How well do first-principles methods describe CaF2 (Fm-3m)?

Volume
- measured: 13.59 Å³/atom (diffraction)
- calculated, PET-MAD-S 1.6+D3(BJ) (machine-learned potential): 13.36 Å³/atom
- calculated, HSEsol: 13.11 Å³/atom
- calculated, RPBE: 14.72 Å³/atom
- calculated, optPBE-vdW: 13.94 Å³/atom
- calculated, GGA-PBEsol: 13.31 Å³/atom
- calculated, B3LYP: 13.84 Å³/atom
- calculated, HSE06 hybrid DFT: 13.62 Å³/atom
- calculated, PBE0: 13.6 Å³/atom
- calculated, MACE-MPA-0 (machine-learned potential): 14.11 Å³/atom
- calculated, PBE+D3(BJ)+SOC: 13.59 Å³/atom
- calculated, rMS-RPBEl: 14.48 Å³/atom
- calculated, PBEsol+D3(BJ): 12.98 Å³/atom
- calculated, GGA-PBE: 13.96 Å³/atom
- calculated, revPBE+D3(BJ): 14.03 Å³/atom

Electronic dielectric constant
- measured: 2.045 (fluorite)
- measured: 2.04
- calculated, GGA-PBEsol: 2.316
- calculated, BLYP: 2.23
- calculated, PBE0: 2.1
- calculated, HSE06 hybrid DFT: 2.1
- calculated, RPBE: 2.21
- calculated, r2SCAN shifted to the HSE06 gap: 2.14
- calculated, r2SCAN with independent particles and HSE06's gap, on the r2SCAN structure: 2.14
- calculated, DFT-LDA: 2.363
- calculated, HSE06+D3: 2.12
- calculated, GGA-PBE: 2.26
- calculated, r2SCANh: 2.14
- calculated, AM05: 2.297
- calculated, PBE+D2: 2.284
- calculated, r2SCAN meta-GGA: 2.191

Lattice thermal conductivity at 300 K
- measured: 9.71 W/(m K) (thermal conductivity, fluorite)
- measured: 10 W/(m K) (thermal conductivity, 300 K)
- calculated, PET-MAD-S 1.6+D3(BJ) (machine-learned potential): 9.544 W/(m K)
- calculated, PET-MAD-S 1.6 (machine-learned potential): 8.657 W/(m K)
- calculated, r2SCAN meta-GGA: 11 W/(m K)
- calculated, Boltzmann equation in r2SCAN: 10.9 W/(m K)
- calculated, GGA-PBEsol: 9.392 W/(m K)
- calculated, PET-OMAD-S (machine-learned potential): 8.867 W/(m K)
- calculated, PET-OMat-S (machine-learned potential): 6.928 W/(m K)
- calculated, Boltzmann equation in the hybrid HSE06, by the Boltzmann equation in HSE06: 8.17 W/(m K)